HSE06 predicts that In2Au2Sr in P4/nmm has a calculated band gap of 0.00 eV.

WC predicts that SnSc5S4 in I4/m (remark: doubtful: it includes the strain energy of another functional's geometry) has a formation energy of -1.76 eV per atom.

MACE-MPA-0 (machine-learned potential) gives Sr2CuN2O8 in C2/m a bulk modulus of 57 GPa.

r2SCAN gives In2SrS4 in I422 a volume of 26.3 Å³ per atom. In experiments on In2SrS4 (Fddd), the volume is 25.66 Å³/atom (diffraction).